DFT results

Q: What does DFT (r2SCAN) give for Cu$_7$AgO$_4$ (P2/m, monoclinic)?
A: The volume per atom is 13.5 Å3/atom.

Task: estimate the DFT-PBE result for InCd$_3$PAs$_2$ (P$\bar{6}$m2, hexagonal).
Answer: ΔH$_f$ 0.04 eV/atom

Q: What does DFT (r2SCAN) give for MgCdTe$_2$ (P3m1, trigonal)?
A: The calculated band gap is 1.91 eV.

Q: What does MS2 give for SnTiPb$_2$O$_6$ (Amm2, orthorhombic) (+2.25% shear strain between [001] and [010])?
A: The conduction-band effective mass is 0.39 m_0.

Q: What does DFT-PBEsol give for 14H-SiC (+0.8% biaxial strain in the (0001) plane)?
A: The (0001) out-of-plane strain is -0.176 %.

Task: estimate the HSE06@PBE result for wurtzite ZnS (P63mc) (-3.6% uniaxial strain along [11-20], other dimensions held).
Answer: calculated band gap 3.48 eV
When unstrained ZnS (2H, P63mc) is measured, the band gap is 3.91 eV (2 K, gap at Gamma).

Q: What does PBE+U give for ZrTiSr$_2$O$_6$ (P4/mmm, tetragonal) (remark: doubtful)?
A: The reciprocal of the direction-averaged inverse hole effective mass is 1.291 m_0.

Task: estimate the RPBE result for Cr$_4$CuCoO$_8$ (F$\bar{4}$3m, cubic) (remark: not the ground state; doubtful).
Answer: density of states N(E) averaged over approximately E$_F$ ± 0.4 eV 0.379 states/eV per atom and spin polarization around the Fermi energy 81.10 %

Task: estimate the PET-OMat-S (machine-learned potential) result for Ba$_2$KPCl$_2$ (P$\bar{6}$m2, hexagonal).
Answer: lowest optical-branch frequency at the BZ center (negative for an imaginary mode) 43.34 cm⁻¹

Task: estimate the PET-MAD-S 1.6+D3(BJ) (machine-learned potential) result for CdZnSeTe (Pm) (-2% biaxial strain in the (001) plane).
Answer: strain energy E$_s$ 5.385 meV per atom and ⟨σ$_∥$⟩ (tension positive) -1.548 GPa

Task: estimate the MACE-MPA-0 (machine-learned potential) result for Sn2GeSi5 (Cm) (-1% uniaxial strain along [100]).
Answer: volume per atom 24.1 Å3/atom

Task: estimate the DFT-PBEsol result for Ge$_3$Si$_3$N$_8$ (P$\bar{6}$, hexagonal) (+2.4% biaxial strain in the (0001) plane, other dimensions held).
Answer: strain energy E$_s$ 20.07 meV per atom and ⟨σ$_∥$⟩ (tension positive) 11.28 GPa

Task: estimate the revPBE+D3(BJ) result for ZnAl2O4 spinel (Fd-3m) (+1.5% uniaxial strain along [111]).
Answer: calculated minimum direct band gap 4.103 eV

Q: What does DFT (r2SCAN) give for tetragonal ordered Ba0.5Ca0.5TiO3 (I-42m)?
A: The volume per atom is 12.0 Å3/atom.

Task: estimate the DFT-PBEsol result for SnZrO$_4$ (Cmmm, orthorhombic).
Answer: conduction-band effective mass 0.37 m_0

Q: What does SevenNet-0 (machine-learned potential) give for AlInSc$_2$O$_6$ (R3, rhombohedral)?
A: The volume per atom is 11.4 Å3/atom.

Q: What does DFT (LDA) give for Sb (Pm$\bar{3}$m, cubic)?
A: The unit cell dimension a is 3.040 Å, the ρ is 7.193 g/cm^3 and the mean NN distance is 3.040 Å.
Experiment gives it a = 3.16 Å (diffraction). Experiment gives Sb (antimony, A7 (arsenic type), R-3m) a density of 6.7 g/cm³.

Q: What does DFT (LDA) give for SnSSe (P6$_3$mc, hexagonal) (on the lattice of ReSSe)?
A: The density of states N(E) averaged over approximately E$_F$ ± 0.2 eV is 0.604 states/eV per atom.

Task: estimate the PBE+D3 result for an atomically thin sheet of Ge$_2$CO$_2$ (-1.5% biaxial strain in its plane).
Answer: ionisation energy 7.87 eV

Q: What does DFT-PBEsol give for wurtzite GaSb (P6$_3$mc, hexagonal) (+1% biaxial strain in the (0001) plane)?
A: The (0001) out-of-plane strain is -0.406 %.

Q: What does DFT-PBE give for ZrTi3Si4 (Pm)?
A: The density of states N(E) averaged over approximately E$_F$ ± 0.2 eV is 0.319 states/eV per atom.

Q: What does DFT-PBE give for Mn2SeTe (P3m1) (remark: not the ground state)?
A: The magnetic moment is 2.49 μB per atom.

Task: estimate the DFT-PBEsol result for wurtzite HgTe (on the lattice of CdTe).
Answer: bulk modulus 46 GPa
Experiment gives unstrained HgTe (F-43m) a bulk modulus of 42.3 GPa.

Task: estimate the PBE+U result for VLaCa$_3$O$_6$ (C2/c, monoclinic).
Answer: highest spin moment of any atom 1.810 μB